Computed values

According to MACE-MPA-0 (machine-learned potential), Al₅N₂P₂As (space group I-4m2, tetragonal) (remark: doubtful: it relaxed to a cell whose proportions differ from the given one's by over 8%; without LO-TO splitting) has a maximum zone-center phonon frequency (no LO-TO splitting) of 525 cm-1.

At the PBEsol level, zinc silicon nitride (space group R3m, rhombohedral) ((0001) in-plane biaxial strain of -2.4%, no out-of-plane cell relaxation) (remark: without LO-TO splitting) shows a maximum zone-center phonon frequency (no LO-TO splitting) of 1042 cm-1.

At the PBE+D3(BJ) level, 2H-WSe2 (space group P63/mmc) (+0.5% biaxial strain in the (0001) plane) (remark: without LO-TO splitting) shows a maximum zone-center phonon frequency (no LO-TO splitting) of 304 cm-1. Experimentally, unstrained WSe2 (P63/mmc) has a highest zone-centre phonon of 310 cm⁻¹ (resonant Raman scattering).

At the SevenNet-l3i5+D3(BJ) (machine-learned potential) level, RbLiTaNbO₆ (space group R3m, rhombohedral) (remark: without LO-TO splitting) shows a maximum zone-center phonon frequency (no LO-TO splitting) of 903 cm-1.

According to EAM (force field), TiMo (space group Cmmm) (remark: doubtful: it relaxed to a cell whose proportions differ from the given one's by over 8%; without LO-TO splitting) has a maximum zone-center phonon frequency (no LO-TO splitting) of 294 cm-1.

According to PET-OMAD-S (machine-learned potential), Co2HfSi2 (space group I4/mmm) (+2.4% uniaxial strain along [001]) (remark: without LO-TO splitting) has a maximum zone-center phonon frequency (no LO-TO splitting) of 504 cm-1.

At the PBEsol level, perovskite-type RbNbO3 (space group Amm2) (remark: without LO-TO splitting) shows a maximum zone-center phonon frequency (no LO-TO splitting) of 593 cm-1.

At the optB88-vdW level, tetragonal tin monoxide ((001) biaxial strain, ε = +0.5%) (remark: doubtful: the pseudopotential, basis or grid may have caused an error; without LO-TO splitting) shows a maximum zone-center phonon frequency (no LO-TO splitting) of 546 cm-1.

At the PBEsol level, CsRbZrI6 (space group F-43m) (remark: without LO-TO splitting) shows a maximum zone-center phonon frequency (no LO-TO splitting) of 180 cm-1.

At the PBE+D3 level, LiBi (space group P4/mmm) (remark: without LO-TO splitting) shows a maximum zone-center phonon frequency (no LO-TO splitting) of 268 cm-1.

At the PET-OMat-S (machine-learned potential) level, MnGa₂GeO₆ (space group P-6m2, hexagonal) (remark: without LO-TO splitting) shows a maximum zone-center phonon frequency (no LO-TO splitting) of 658 cm-1.

At the SevenNet-l3i5 (machine-learned potential) level, Hg₂BeSeTe₂ (space group I-4m2, tetragonal) (remark: without LO-TO splitting) shows a maximum zone-center phonon frequency (no LO-TO splitting) of 415 cm-1.

At the non-SCC DFTB+LJ (tight binding) level, a 2D sheet of molybdenum disulphide (in-plane uniaxial ε = +1%, ⊥ shortest lattice translation) (remark: without LO-TO splitting) shows a maximum zone-center phonon frequency (no LO-TO splitting) of 724 cm-1.

At the SevenNet-0 (machine-learned potential) level, SbNb₂VO₁₀ (space group Pm, monoclinic) (remark: without LO-TO splitting) shows a maximum zone-center phonon frequency (no LO-TO splitting) of 932 cm-1.

At the PET-OMAD-S (machine-learned potential) level, tungsten(VI) oxide (space group Pm-3m, cubic) (remark: without LO-TO splitting) shows a maximum zone-center phonon frequency (no LO-TO splitting) of 582 cm-1.

According to PET-OMat-S (machine-learned potential), Ge₄C (space group I-4m2, tetragonal) (remark: without LO-TO splitting) has a maximum zone-center phonon frequency (no LO-TO splitting) of 538 cm-1.